DFT results

scheelite-type YAsO4 [I4_1/a, #88] by PBEsol -> θD from elastic constants 538.5 K
ordered Al2Se1.5Te1.5 [P2/m, #10], (001) biaxial strain, ε∥ = +1%, ε⊥ = 0 by PBE+D3(BJ) -> density of states within about 0.2 eV of the Fermi energy 0.190 states/eV per atom, strain-induced change in total energy 1.940 meV per atom, average of the two in-plane principal stresses (tension taken as positive) 1.340 GPa
Ni7Pd2Fe2Mn [P4mm, #99] by PET-OMat-S (machine-learned potential) -> bulk modulus K 164 GPa
SnHf3S8, 2D slab, using the SnPt3S8 cell parameters by HSEsol -> calculated minimum direct energy gap 0.837 eV
AlSc3O6 [Cm, #8] by MACE-MPA-0+D3(BJ) (machine-learned potential) -> atomic volume 12 Å³/atom
GaB2N3 [C2/m] by LDA (remark: doubtful) -> hole eff. mass (directional harmonic avg.) 0.811 m_e
graphite (C) [P6_3/mmc, #194] by optB86b-vdW -> calculated band gap Eg 0.0 eV [experiment: band gap 0.0 eV (graphite, 0 K)]
face-centered cubic Ni by LDA -> atomic volume 10 Å³/atom [experiment: volume 10.94 Å³/atom (diffraction)]
Co2Ag3Cu [P2/m], +2.25% shear strain between [100] and [010] by LDA -> density of states within about 0.2 eV of the Fermi energy 0.905 states/eV per atom, spin polarisation of the electronic states near the Fermi level -68.24 %, largest local magnetic moment (spin contribution) 1.752 Bohr magnetons
MgGeZn2O4 [P3m1, #156] by MACE-MPA-0 (machine-learned potential) (remark: without LO-TO splitting) -> top zone-centre optical mode 544 1/cm
ordered Sc0.8In0.2N [C2/m, #12] by PBEsol -> static dielectric constant 46
ZnCuO2 [R-3m, #166] by SevenNet-l3i5 (machine-learned potential) -> ΔHf -0.8 eV atom⁻¹
omeiite (OsAs2) by r2SCAN -> calculated minimum direct energy gap 1.065 eV
Ni5Pt4Fe3 [Amm2, #38] by PET-OMat-S (machine-learned potential) -> Hill shear modulus 87.73 GPa, Hill Young's modulus EH 219.9 GPa
Mg2HgZnSe4 [P4mm] by PBE+D3 (remark: doubtful: it includes the strain energy of another functional's geometry) -> ΔHf -0.8 eV atom⁻¹
Li3Sb [Fm-3m] by SCAN (remark: doubtful: the result may have an error that comes from the set-up or the analysis) -> bulk modulus K 29 GPa